Calculated properties

Hf2Zr2CN3 in R-3m, neutral C vacancy, 32-atom cell, from the pure elements | DFT (PBEsol) (remark: doubtful) | energy of formation: 2.1 eV
hexagonal Na3Sb in P63/mmc | DFT (PBEsol) | enthalpy of formation: -0.4 eV atom⁻¹ [experiment: formation enthalpy -212.5 kJ/mol (solution calorimetry in 1 M HCl)]
Ge2BiSbTe5 in Cm, Pb substituting for Sb, 1 in 4 | DFT (PBEsol) | lattice parameter a: 13.42 Å | b-axis length: 6.057 Å | lattice parameter c: 9.487 Å | average distance from the impurity site to the 6 nearest atoms: 3.150 Å | lattice volume change on a per-atom basis: 0.311 %
RuCo3Ni2 in Pmmm, (110) surface, 6.1 Å film | DFT (PBEsol) | calculated energy gap: 0.0 eV
Pt2Rh, (0001) film, about 14 Å thick ({111} on the underlying cubic axes) | DFT (PBEsol) | work function: 5.7 eV
Ag3PtAu2 intermetallic in C2 | DFT (r2SCAN) | average nearest-neighbor distance around Ag (CN = 12): 2.882 Å | average nearest-neighbor distance around Pt (CN = 12): 2.879 Å
titanium indium oxide Ti3InO6 in R3 | DFT (PBEsol) | magnetization M: 0.3 Bohr magnetons per atom
alpha-gallium oxide in R-3c, (0001) surface, film thickness 4.5 Å | PBE0@PBE | conduction band minimum below the vacuum level: 3.0 eV [experiment: Ga2O3 (β): electron affinity 4 eV (bulk)]